Q: What does PET-MAD-S 1.6 (machine-learned potential) give for Rh7W (space group Fm-3m, #225)?
A: The V/N is 13.9 Å^3/atom.

Task: estimate the DFT (LDA) result for magnesium telluride (space group R3m, #160).
Answer: V/N 32.3 Å^3/atom
As measured, MgTe (P63mc) has a volume of 32.42 Å³/atom (diffraction).

Q: What does optB88-vdW give for PoTeSe4 (space group P2/m, #10)?
A: The V/N is 29.1 Å^3/atom.

Q: What does DFT (r2SCAN) give for cubic double perovskite strontium aluminum niobate (+3% [111] uniaxial strain)?
A: The V/N is 12.0 Å^3/atom.

Q: What does DFT (r2SCAN) give for AgScF4 (space group P4/mmm, #123)?
A: The V/N is 12.6 Å^3/atom.

Task: estimate the DFT (LDA) result for TlHg (space group Pm-3m, #221).
Answer: V/N 24.9 Å^3/atom
Experimentally, TlHg (Pm-3m) has a volume of 25.64 Å³/atom (diffraction).

Task: estimate the DFT (PBEsol) result for Al2ZnSeTe3 (space group P1, #1) (-2.25% [001] uniaxial strain).
Answer: V/N 28.0 Å^3/atom

Task: estimate the HSE06+D3 result for AlLuBr5Cl (space group P1, #1).
Answer: V/N 30.8 Å^3/atom

Q: What does DFT (PBEsol) give for Ca2Sb2O7 (space group C2/m)?
A: The V/N is 16.1 Å^3/atom.
As measured, Ca2Sb2O7 (Fd-3m) has a volume of 12.27 Å³/atom (diffraction).

Q: What does BEEF-vdW give for CuAgSb (space group F-43m, #216) (-3% (001) biaxial strain)?
A: The V/N is 20.3 Å^3/atom.

Q: What does DFT (PBEsol) give for Mg2BeZn3Te6 (space group P3m1)?
A: The V/N is 28.6 Å^3/atom.

Q: What does hybrid DFT (HSE06) give for wolframite nickel tungstate (+1.5% (100) biaxial strain) (remark: not the ground state)?
A: The V/N is 10.9 Å^3/atom.
When unstrained NiWO4 (P2/c) is measured, the volume is 10.65 Å³/atom (diffraction).